When MnB4 [Pnnm] is calculated with SevenNet-0 (machine-learned potential), the K_0 is 204 GPa. When MnB4 (monoclinic, Peierls-distorted, P21/c) is measured, the bulk modulus is 254 GPa (synchrotron powder X-ray diffraction in diamond anvil cell).
We ran MACE-MPA-0 (machine-learned potential) on Ca2Pb3As3O12Cl [P63/m] and found that its K_0 is 58 GPa.